At the HSE06 with spin-orbit coupling level, Cs6GaBi3 (P21/m) shows a HSE06 band gap including spin–orbit coupling of 0.43 eV and an E_inv (HSE06, negative for inverted bands) of 0.49 eV.
Experiment gives LiGaS2 (Pna21) a band gap of 3.93 eV (300 K, optical absorption), a band gap of 4.15 eV and a density of 2.94 g/cm³ (calculated X-ray density). At the r2SCANh level, orthorhombic LiGaS2 shows a theoretical smallest valence-to-conduction band separation at the same k-point of 4.33 eV, a theoretical band gap with SOC of 4.32 eV, a ρ_calc of 2.92 g/cm³ and an energy above the lowest-energy combination of other phases of -105 meV per atom.
According to r2SCAN, KPtTe3 (P2_1/c) (NM calculation) has a ρ_calc of 6.29 g/cm³, an atomisation energy per atom of 3.28 eV/atom and a density of states at the Fermi level of 0.086 per eV per atom.
According to r2SCAN+U, MnFeIn2O6 (R3m) (remark: the magnetic order is undecided) has a magnetic moment of 0.03 μB/atom.